{"formula": "ScRhGe", "sg": "P-62m", "xc": "r²SCAN", "calculated band gap [eV]": 0.00}
{"formula": "ZrV2N (zirconium vanadium nitride)", "sg": "P4/nmm, No. 129", "xc": "HSE06", "calculated band gap [eV]": 0.00}
{"formula": "intermetallic NbAl3", "sg": "R-3m, No. 166", "xc": "PBEsol", "calculated band gap [eV]": 0.00, "experimental value": "NbAl3 (phase not stated): band gap 0 eV (metallic, no gap)"}
{"formula": "intermetallic LiHf2Ti", "sg": "P4/mmm, No. 123", "xc": "r²SCAN", "calculated band gap [eV]": 0.00}
{"formula": "Sr2SnTe3 (strontium tin telluride)", "sg": "Immm, No. 71", "xc": "TASK", "calculated band gap [eV]": 1.69}
{"formula": "Al3InN3As", "sg": "R3m, No. 160", "case": "+1.5% isotropic strain within the (0001) plane", "xc": "optB86b-vdW", "calculated band gap [eV]": 0.00}
{"formula": "AgCuAsO4", "sg": "I-4", "case": "+3% shear strain between [100] and [001]", "xc": "PBEsol+DMFT", "calculated band gap [eV]": 2.21}
{"formula": "PtSbTe", "sg": "Pmn2_1, No. 31", "xc": "AM05", "calculated band gap [eV]": 0.00}
{"formula": "Ga3Au3SSe5", "sg": "Cm, No. 8", "xc": "rVV10", "calculated band gap [eV]": 0.00}
{"formula": "ReO3-type HfCaF6", "xc": "HSE06", "calculated band gap [eV]": 9.50}
{"formula": "CdBe3Te4 (cadmium beryllium telluride)", "sg": "Pmm2, No. 25", "xc": "HSE06", "calculated band gap [eV]": 2.43}
{"formula": "ordered Ga0.25Al0.75N", "sg": "R3m, No. 160", "case": "under 12 GPa pressure", "xc": "N12-SX", "calculated band gap [eV]": 4.09, "experimental value": "Ga0.25Al0.75N (alloy, wurtzite, P63mc): band gap 5.25 eV (film, 300 K, deep-UV photoluminescence)"}
{"formula": "Bi2S2ICl", "sg": "Pm", "xc": "HSEsol", "calculated band gap [eV]": 2.22}
{"formula": "SbAlO2S", "sg": "P4mm", "xc": "HSE06", "calculated band gap [eV]": 2.05}
{"formula": "beta-TaNO", "sg": "P21/c", "case": "-1% biaxial strain in the (001) plane", "xc": "r²SCAN", "calculated band gap [eV]": 2.30, "experimental value": "unstrained TaNO (P21/c): band gap 2.4 eV"}
{"formula": "Sn2Pb5Si (tin lead silicide)", "sg": "P3m1, No. 156", "xc": "HSE06", "calculated band gap [eV]": 0.00}
{"formula": "ordered BeSn0.5Ge0.5P2", "sg": "I-4, No. 82", "case": "-1.5% (001) biaxial strain, out-of-plane dimension fixed", "xc": "DD-RSH-CAM", "calculated band gap [eV]": 1.57}
{"formula": "wurtzite ZnSe", "case": "-4.5% isotropic strain within the (10-10) plane", "xc": "HISS", "calculated band gap [eV]": 2.98, "experimental value": "unstrained ZnSe (wurtzite, P63mc): band gap 2.83 eV (300 K, direct)"}
{"formula": "CuSc4AlTe8 (copper scandium aluminum telluride)", "sg": "P-42m, No. 111", "xc": "HSE06", "calculated band gap [eV]": 1.87}
{"formula": "ordered Ti0.5Zr1.5Ga", "sg": "Fmm2, No. 42", "xc": "HSE06", "calculated band gap [eV]": 0.00}
{"formula": "intermetallic ScZrZn", "sg": "P4/nmm, No. 129", "case": "lattice fixed to that of ScZrAl", "xc": "HISS", "calculated band gap [eV]": 0.00}
{"formula": "TaO", "sg": "R-3m", "case": "at 4 GPa", "xc": "HSE06", "calculated band gap [eV]": 0.00}
{"formula": "alpha-Bi2SeO5", "sg": "Aem2", "case": "+1.6% uniaxial strain along [001], other dimensions held", "xc": "HSE06+D3(BJ)", "calculated band gap [eV]": 4.10}
{"formula": "LaAlO3", "sg": "Imma", "xc": "r2SCANh", "calculated band gap [eV]": 5.12, "experimental value": "LaAlO3 (perovskite, R-3c): band gap 5.6 eV"}
{"formula": "Ta2Mo3", "sg": "I4/mmm", "xc": "r2SCAN+D3(BJ)+SOC", "calculated band gap [eV]": 0.00}
{"formula": "Pd5ZnAs (palladium zinc arsenide)", "sg": "P4/mmm, No. 123", "case": "lattice fixed to that of Pd5ZnP", "xc": "LDA", "calculated band gap [eV]": 0.00}
{"formula": "intermetallic Sr2AgIn3", "sg": "Cm, No. 8", "xc": "HSE06", "calculated band gap [eV]": 0.00}
{"formula": "CaAg3Si", "sg": "I4mm", "xc": "r²SCAN", "calculated band gap [eV]": 0.00}
{"formula": "Sr3CuAg2As3 (strontium copper silver arsenide)", "sg": "R32, No. 155", "case": "-3% (10-10) biaxial strain, out-of-plane dimension fixed", "xc": "HSE12s", "calculated band gap [eV]": 0.00}
{"formula": "intermetallic CrCuAl", "sg": "P4/nmm, No. 129", "xc": "AM05", "calculated band gap [eV]": 0.00}
{"formula": "zincblende CdSe", "xc": "SCAN0", "calculated band gap [eV]": 2.33, "experimental value": "band gap 1.7 eV (zincblende, 300 K)"}
{"formula": "intermetallic NiSn2", "sg": "I4/mcm, No. 140", "xc": "HSE12s", "calculated band gap [eV]": 0.00}